Computed values

We ran r2SCAN+rVV10 on Hg2OCl (P-1) and found that its cell volume per atom is 23.5 Å3/atom. Experiment gives Hg2OCl (C2/c) a volume of 20.13 Å³/atom (diffraction).
When Li4HgCdSn2S8 (Pm) is calculated with r2SCAN+rVV10, the cell volume per atom is 22.5 Å3/atom.